First-principles data

GGA-PBEsol predicts that BaZn2Ge2 [I4/mmm] has a phonon-limited electrical resistivity at 300 K in the lowest-resistivity direction of 35.38 μΩ·cm, a resistivity anisotropy ρ_max/ρ_min of 1.49, a Ziman resistivity ρ_e-ph at T = 77 K of 8.17 μΩ·cm, a phonon-limited (1/ρ)(dρ/dT) at T = 300 K of 0.35 % per K, a Drude scattering time τ at 300 K of 10.0 fs and a plasma frequency (PBEsol) of 3.51 eV.
GGA-PBEsol gives Ca3Cd4 [I4/mmm, No. 139] a phonon-limited electrical resistivity at 300 K in the lowest-resistivity direction of 14.26 μΩ·cm, a resistivity anisotropy ρ_max/ρ_min of 1.33, a Ziman resistivity ρ_e-ph at T = 77 K of 3.35 μΩ·cm, a phonon-limited (1/ρ)(dρ/dT) at T = 300 K of 0.34 % per K, a Drude scattering time τ at 300 K of 12.1 fs and a plasma frequency (PBEsol) of 5.10 eV.
GGA-PBEsol gives Ta2Te [P4/nmm, No. 129] a phonon-limited electrical resistivity at 300 K in the lowest-resistivity direction of 115.98 μΩ·cm, a resistivity anisotropy ρ_max/ρ_min of 2.29, a Ziman resistivity ρ_e-ph at T = 77 K of 27.61 μΩ·cm, a phonon-limited (1/ρ)(dρ/dT) at T = 300 K of 0.35 % per K, a Drude scattering time τ at 300 K of 5.4 fs and a plasma frequency (PBEsol) of 2.52 eV.
r²SCAN predicts that HLiPd [P4/mmm, No. 123] has a phonon-limited electrical resistivity at 300 K in the lowest-resistivity direction of 2.75 μΩ·cm, a resistivity anisotropy ρ_max/ρ_min of 1.71, a Ziman resistivity ρ_e-ph at T = 77 K (r²SCAN) of 0.37 μΩ·cm, a r2SCAN relative temperature coefficient of the electron-phonon resistivity, d(ln ρ)/dT, at 300 K of 0.537 % per K, an electron transport lifetime τ_tr at 300 K (Drude model, r2SCAN) of 28.1 fs and a ħω_p (r²SCAN) of 6.76 eV.
GGA-PBEsol predicts that cubic rhenium trioxide has a phonon-limited electrical resistivity at 300 K in the lowest-resistivity direction of 5.23 μΩ·cm, a resistivity anisotropy ρ_max/ρ_min of 1.00 and a ρ(300 K) for 8 nm × 8 nm wire of 11.7 μΩ·cm.
GGA-PBEsol gives δ′-niobium nitride [P63/mmc, No. 194] a phonon-limited electrical resistivity at 300 K in the lowest-resistivity direction of 12.62 μΩ·cm, a resistivity anisotropy ρ_max/ρ_min of 1.25, a Ziman resistivity ρ_e-ph at T = 77 K of 1.00 μΩ·cm, a phonon-limited (1/ρ)(dρ/dT) at T = 300 K of 0.45 % per K, a Drude scattering time τ at 300 K of 27.5 fs and a plasma frequency (PBEsol) of 3.49 eV. In the lab, NbN (Fm-3m) shows a plasma energy of 10.6 eV (film, ellipsometry).
r²SCAN predicts that AsBaPd [P63/mmc, No. 194] has a phonon-limited electrical resistivity at 300 K in the lowest-resistivity direction of 23.46 μΩ·cm, a resistivity anisotropy ρ_max/ρ_min of 22.62, a Ziman resistivity ρ_e-ph at T = 77 K (r²SCAN) of 6.93 μΩ·cm, a r2SCAN relative temperature coefficient of the electron-phonon resistivity, d(ln ρ)/dT, at 300 K of 0.35 % per K, an electron transport lifetime τ_tr at 300 K (Drude model, r2SCAN) of 7.8 fs and a ħω_p (r²SCAN) of 4.28 eV.
GGA-PBEsol predicts that LaScCd2In2 [P3m1] has a phonon-limited electrical resistivity at 300 K in the lowest-resistivity direction of 26.23 μΩ·cm, a resistivity anisotropy ρ_max/ρ_min of 3.20, a Ziman resistivity ρ_e-ph at T = 77 K of 6.79 μΩ·cm, a phonon-limited (1/ρ)(dρ/dT) at T = 300 K of 0.35 % per K, a Drude scattering time τ at 300 K of 32.5 fs and a plasma frequency (PBEsol) of 2.10 eV.
r²SCAN predicts that Cu2GaSr [R-3m, No. 166] has a phonon-limited electrical resistivity at 300 K in the lowest-resistivity direction of 9.99 μΩ·cm, a resistivity anisotropy ρ_max/ρ_min of 9.97, a Ziman resistivity ρ_e-ph at T = 77 K (r²SCAN) of 2.92 μΩ·cm, a r2SCAN relative temperature coefficient of the electron-phonon resistivity, d(ln ρ)/dT, at 300 K of 0.35 % per K, an electron transport lifetime τ_tr at 300 K (Drude model, r2SCAN) of 10.0 fs and a ħω_p (r²SCAN) of 5.84 eV.
GGA-PBEsol gives AlGeSc [I4/mmm, No. 139] a phonon-limited electrical resistivity at 300 K in the lowest-resistivity direction of 24.05 μΩ·cm, a resistivity anisotropy ρ_max/ρ_min of 1.08, a Ziman resistivity ρ_e-ph at T = 77 K of 2.97 μΩ·cm, a phonon-limited (1/ρ)(dρ/dT) at T = 300 K of 0.38 % per K, a Drude scattering time τ at 300 K of 11.6 fs and a plasma frequency (PBEsol) of 4.08 eV.
GGA-PBEsol gives ILa2Ni2 [Ama2, No. 40] a phonon-limited electrical resistivity at 300 K in the lowest-resistivity direction of 71.95 μΩ·cm, a resistivity anisotropy ρ_max/ρ_min of 7.61, a Ziman resistivity ρ_e-ph at T = 77 K of 22.39 μΩ·cm, a phonon-limited (1/ρ)(dρ/dT) at T = 300 K of 0.347 % per K, a Drude scattering time τ at 300 K of 11.7 fs and a plasma frequency (PBEsol) of 1.95 eV.
GGA-PBEsol predicts that Hf2Si [I4/mcm] has a phonon-limited electrical resistivity at 300 K in the lowest-resistivity direction of 13.35 μΩ·cm, a resistivity anisotropy ρ_max/ρ_min of 2.52, a Ziman resistivity ρ_e-ph at T = 77 K of 3.56 μΩ·cm, a phonon-limited (1/ρ)(dρ/dT) at T = 300 K of 0.37 % per K, a Drude scattering time τ at 300 K of 16.7 fs and a plasma frequency (PBEsol) of 3.62 eV.